First-principles data

Formula; Symmetry; Method; Remark; Atomic volume [Å^3/atom]; observed
InAlN2; P3m1; PET-MAD-S 1.6+D3(BJ) (machine-learned potential); -; 12.8; -
Mo2SbS2; P21/m; MACE-MPA-0 (machine-learned potential); -; 19.3; volume 18.68 Å³/atom (diffraction)
CsI; Fm-3m; SevenNet-0+D3(BJ) (machine-learned potential); -; 56.8; CsI (Pm-3m): volume 47.62 Å³/atom (diffraction)
In₄As₃P; P-43m, no. 215; GFN1-xTB (tight binding); -; 27.7; -
RuIr₆ intermetallic; C2/m, no. 12; GGA-PBEsol; -; 14.0; -
Co₂Ni₂AsP₃; Pmm2, no. 25; GGA-PBEsol; -; 12.3; -
Tl₂Ga₂SeTeS₂; Pma2, no. 28; GGA-PBEsol; -; 25.3; -
CrPI; R3m, no. 160; rev-vdW-DF2; -; 22.3; -
C; Fd-3m, no. 227; GGA-PBEsol; -; 5.6; volume 5.67 Å³/atom (303 K, diffraction)
PdNiAg₂ intermetallic; Pmmm, no. 47; PET-OMat-S (machine-learned potential); -; 15.3; -
gallium indium oxide (GaInO₃); R-3, no. 148; r²SCAN; -; 11.1; GaInO3 (P63/mmc): volume 11.42 Å³/atom (diffraction)
manganese telluride (MnTe); P6₃/mmc, no. 194; GGA-PBE; not the ground state; 22.5; volume 25.70 Å³/atom (300 K, diffraction)
cadmium zinc selenide (CdZn₂Se₃); Imm2, no. 44; Stillinger-Weber (force field); -; 24.3; -
titanium tantalum niobium carbide (TiTaNbC₃); I4mm, no. 107; MACE-MPA-0 (machine-learned potential); -; 10.9; -
LaNiC2; Amm2; GGA-PBE; -; 14.0; -
ScInGaAlS₆; R3, no. 146; MACE-MPA-0 (machine-learned potential); -; 20.0; -